Calculated properties

crystal, space group, experiment, theory, K0 [GPa]
MgSe, P-43m, "MgSe (Fm-3m): bulk modulus = 62.8 GPa (powder, energy-dispersive X-ray diffraction under pressure)", r2SCAN meta-GGA, 24
NiPr₂O₄, No. 138, -, r2SCAN+U, 142
MgVCoPd5, P4/mmm, -, DFT (PBEsol), 177
ordered CuIn₀.₄Ga₀.₆S₂, No. 82, -, r2SCAN meta-GGA, 80
Ag2TaXeF11, C2/c, -, r2SCAN meta-GGA, 16
ordered Ta₀.₅Nb₀.₅N, No. 187, -, r2SCAN meta-GGA, 347
ordered Na₀.₇₅Li₀.₂₅FeO₃, No. 146, -, r2SCAN meta-GGA, 99
Pt₅K₄I₆Cl₁₂, No. 2, -, r2SCAN meta-GGA, 9
InTiF6, P-1, -, r2SCAN+U, 20
InPd₁₄CoTh₄, No. 12, -, r2SCAN meta-GGA, 145
β-NaFeO2-type magnesium silicon nitride, -, bulk modulus = 184 GPa (powder), r2SCAN meta-GGA, 186
Hf₂Sc₆H₁₅, No. 44, -, r2SCAN meta-GGA, 111
La₄SbO₄I, No. 65, -, r2SCAN+D4, 69
Sn₄Au₄AcY₃, No. 215, -, r2SCAN meta-GGA, 82
cadmium germanium diarsenide, No. 115, CdGeAs2 (I-42d): bulk modulus = 69.7 GPa, r2SCAN meta-GGA, 60
SnPdCoSc, No. 129, -, DFT (PBEsol), 146
dicesium telluride, No. 225, -, r2SCAN+rVV10, 12
UNiO₄, No. 109, -, r2SCAN+U, 125
Sr₂MnCO₃F₅, No. 14, -, r2SCAN+U, 55
chromium dinitride, No. 187, CrN2 (P63/mmc): bulk modulus = 286 GPa (in situ high-pressure X-ray diffraction), r2SCAN meta-GGA, 345
Ir₅Ta₄As₅, No. 82, -, DFT (PBEsol), 179
Nb₄MnTe₄, No. 83, -, r2SCAN meta-GGA, 16
Be₁₃Si₂P₆, No. 217, -, r2SCAN meta-GGA, 97
Sr5Fe3F19, Cc, -, r2SCAN+U, 59